DFT results

Crystal	Symmetry	Case	Functional	Remark	Result	experiment
ordered Ta0.5Nb0.5P2	Cm	Sn dopant on a Nb site (Sn(Nb)), 1 of 6 replaced	r2SCAN	-	lattice constant a 8.882 Å; lattice constant b 3.334 Å; lattice constant c 7.559 Å; mean distance from the doped site to its 11 nearest neighbours 2.914 Å; change in volume per atom 1.579 %	-
cobalt carbonate (CoCO3)	R-3c	B dopant on a C site (B(C)), dopant: B, 12.5%	r2SCAN	not the ground state	lattice constant a 4.647 Å; lattice constant c 14.72 Å; mean distance from the doped site to its 3 nearest neighbours 1.377 Å; change in volume per atom -0.751 %	-
Mg4SSe3	P-6m2	-	r2SCAN	-	lattice constant a 4.454 Å; lattice constant c 11.05 Å; density 3.202 g/cm³; mean distance to the nearest neighbour 2.572 Å; shortest distance between two atoms 2.572 Å	-
SrB4S7	Pmn21	K substituting for Sr, 1 in 4	PBEsol	-	lattice constant a 13.09 Å; lattice constant b 5.471 Å; lattice constant c 5.259 Å; mean distance from the doped site to its 12 nearest neighbours 3.271 Å; change in volume per atom 0.361 %	-
ordered W0.5Mo0.5Se2	P-3m1	Nb dopant on a W site (Nb(W)), 1 of 6 replaced	PBE+D3(BJ)	-	lattice constant a 3.292 Å; lattice constant c 25.33 Å; mean distance from the doped site to its 6 nearest neighbours 2.562 Å; change in volume per atom 0.261 %	-
barium stannate (BaSnO3)	Cmmm	-1.2% biaxial strain in the (110) plane	PBE	-	lattice constant a 5.833 Å; lattice constant b 5.962 Å; lattice constant c 4.124 Å	-
ordered Hf0.25Ti0.75O2	P2	-	PBE	-	lattice constant a 4.671 Å; lattice constant b 5.630 Å; lattice constant c 5.009 Å	-
C49 titanium disilicide	Cmcm	-	PBEsol	-	lattice constant a 3.516 Å; lattice constant b 13.35 Å; lattice constant c 3.556 Å; density 4.140 g/cm³; mean distance to the nearest neighbour 2.486 Å; shortest distance between two atoms 2.394 Å	density = 3.85 g/cm³ (C49, X-ray); TiSi2 (Cmcm): a = 3.55, b = 13.49, c = 3.55 Å (film, X-ray diffraction, on the paper's own axes)
SnSi2Ge3	P3m1	-	r2SCAN	-	lattice constant a 4.052 Å; lattice constant c 9.973 Å	-
Ga2NAs	P-4m2	-	PBEsol	-	lattice constant a 3.595 Å; lattice constant c 5.077 Å	-
ordered Ge1.5Si1.5C	P3m1	Al dopant on a Si site (Al(Si)) (site 2 of 3), 1 of 12 replaced	PBEsol	-	lattice constant a 3.413 Å; lattice constant c 12.21 Å; mean distance from the doped site to its 3 nearest neighbours 2.097 Å; change in volume per atom 1.236 %	-
AlZn2Zr	P4/mmm	-	PBEsol	-	lattice constant a 4.004 Å; lattice constant c 4.047 Å	-